DFT (r2SCAN) run on Ba4Y3LuO10 (Cm), -3% biaxial strain in the (010) plane finished: unit-cell parameter a = 8.664 Å, unit cell dimension b = 17.12 Å, length of lattice vector c = 6.031 Å, mass per unit volume = 5.952 g/cm3, average nearest-neighbor distance = 2.250 Å, shortest center-to-vertex distance in the Ba coordination polyhedron = 2.646 Å
DFT-PBEsol run on GaIn₃N₂Sb₂ (C2/m, no. 12) finished: ΔEf = 0.38 eV atom⁻¹
DFT-PBEsol run on Ru2CuAl3 (P3m1) (remark: without LO-TO splitting) finished: highest-frequency Γ mode without LO–TO splitting = 368 1/cm
hybrid DFT (HSE06) run on Hf₃Sc₂Zn (P4/mmm, no. 123) finished: second-order elastic constant C33 = 119.5 GPa, second-order elastic constant C44 = 55.50 GPa, Poisson's ratio (Voigt–Reuss–Hill average) = 0.294, polycrystalline P-wave velocity = 4.022 km s⁻¹, shear sound speed (polycrystalline) = 2.173 km s⁻¹, elastic Debye temperature θD = 258.4 K
DD-r2SCANH run on wurtzite gallium mononitride (P6₃mc, no. 186), uniaxially strained by +2.4% along [11-20], zero transverse strain finished: calculated energy gap = 3.29 eV; vs experimental value: unstrained GaN (P63mc): band gap 3.3 eV (0 K, direct)
PET-MAD-S 1.6 (machine-learned potential) run on Ca₃Al₂O₆ (C3A) (I4/mmm, no. 139), at 6 GPa finished: V/N = 11.0 A^3/atom; vs experimental value: Ca3Al2O6 (Pm-3m) at ambient pressure: volume 13.43 Å³/atom (diffraction)
DFT (LDA) run on Cu₃Hf₂Pd (P4mm, no. 99) (remark: doubtful: it includes the strain energy of another functional's geometry) finished: ΔEf = -0.34 eV atom⁻¹
MACE-MPA-0 (machine-learned potential) run on Si₂V₂W (P4/mbm, no. 127) finished: ΔEf = -0.44 eV atom⁻¹
DFT-PBEsol run on F₆NbTi (Fm-3m, no. 225) finished: bulk modulus = 106 GPa
rev-vdW-DF2 run on BN (boron nitride) (P-6m2, no. 187), under uniaxial strain of -3% in the [1-100] direction finished: softest optical mode frequency at q = 0 (negative if unstable) = 43.83 1/cm
DFT (r2SCAN) run on CaPbSr₂Te₄ (P2/m, no. 10), uniaxially strained by +1.5% along [001], zero transverse strain finished: calculated energy gap = 2.50 eV
DFT (LDA) run on rock-salt MgSe (Fm-3m), -2% uniaxial strain along [111] finished: E(ε) − E(0) = 2.731 meV per atom, longitudinal stress in uniaxial tension (+) or compression (−) = -2.167 GPa
DFT (r2SCAN) run on Y4GaPS2 (P2/m) finished: DOS within ~0.2 eV of EF = 0.225 states/eV per atom
DFT (r2SCAN) run on Ag₂GaLaPt (I4mm, no. 107) finished: V/N = 20.8 A^3/atom
DD-RSH-CAM+SOC run on F₄K₂OSTe (Cm, no. 8) finished: calculated energy gap = 6.22 eV
GFN1-xTB (tight binding) run on Al2PAs (P3m1), -2.4% biaxial strain in the (0001) plane finished: V/N = 20.7 A^3/atom
DFT (r2SCAN) run on Al₄As₄Ga₂NP (Cm, no. 8), +4.5% shear deformation between [001] and [010] finished: calculated energy gap = 0.71 eV
PBEsol+D3 run on Rb2Mg2PBi (P4mm), on the lattice of K2Mg2PBi finished: calculated energy gap = 0.80 eV
DFT-PBEsol run on Bi2ZrO5 (Cmc21) (remark: without LO-TO splitting) finished: highest-frequency Γ mode without LO–TO splitting = 780 1/cm
PET-MAD-S 1.6 (machine-learned potential) run on W2Al (I4/mcm) finished: second-order elastic constant C44 = 150.2 GPa, Poisson's ratio (Voigt–Reuss–Hill average) = 0.264, polycrystalline P-wave velocity = 5.243 km s⁻¹, shear sound speed (polycrystalline) = 2.970 km s⁻¹, elastic Debye temperature θD = 396.3 K
hybrid DFT (HSE06) run on AsCuS (P-3m1, no. 164), fixed CuAsSe cell (remark: without LO-TO splitting) finished: highest-frequency Γ mode without LO–TO splitting = 432 1/cm
SevenNet-l3i5 (machine-learned potential) run on Al₂C₃N₆ (R-3c, no. 167) finished: softest optical mode frequency at q = 0 (negative if unstable) = 107.8 1/cm
DFT-PBEsol run on Mg2CdZnTe4 (P-4m2), at 6 GPa finished: mean high-frequency relative permittivity = 7.096, n∞ (orientational average) = 2.664
DFT (r2SCAN) run on AgAl (I41/amd), on the lattice of AgIn finished: DOS within ~0.2 eV of EF = 0.372 states/eV per atom, unscreened plasma energy averaged over polarisation directions = 8.233 eV, ħω_p,ab = 8.359 eV, ħω_p,c = 7.975 eV, direction-averaged ρλ = 8.822 10⁻¹⁶ Ω m², ρλ perpendicular to the c-axis = 8.669 10⁻¹⁶ Ω m²
HISS run on CoFeRhSi (F-43m, no. 216) finished: softest optical mode frequency at q = 0 (negative if unstable) = 227.1 1/cm
PET-MAD-S 1.6 (machine-learned potential) run on Mo₃Nb₂W (Amm2, no. 38) (remark: without LO-TO splitting) finished: highest-frequency Γ mode without LO–TO splitting = 217 1/cm
BEEF-vdW run on AsRuTe (P2₁/c, no. 14) (remark: without LO-TO splitting) finished: highest-frequency Γ mode without LO–TO splitting = 278 1/cm
SevenNet-l3i5 (machine-learned potential) run on Cs2Ga2Bi2O (C2/m) finished: V/N = 36.1 A^3/atom
HSE12s run on ZrNb2N (P4/nmm) (remark: without LO-TO splitting) finished: highest-frequency Γ mode without LO–TO splitting = 560 1/cm
MACE-MPA-0 (machine-learned potential) run on NbCd3 (Pm-3m) (remark: without LO-TO splitting) finished: highest-frequency Γ mode without LO–TO splitting = 184 1/cm
hybrid DFT (HSE06) run on ZrMo₂O₈ (zirconium(IV) molybdate) (C2/c, no. 15), under uniaxial strain of -2.25% in the [001] direction finished: calculated energy gap = 4.35 eV
DFT-PBEsol run on AsCu₃S₂Se₂ (Cmm2, no. 35) finished: V/N = 19.4 A^3/atom